First-principles data

HfSiO4 [Cmmm] was studied in DFT-LDA, where its cell volume per atom equals 10.0 Å³/atom. As measured, HfSiO4 (I41/amd) has a volume of 10.73 Å³/atom (diffraction).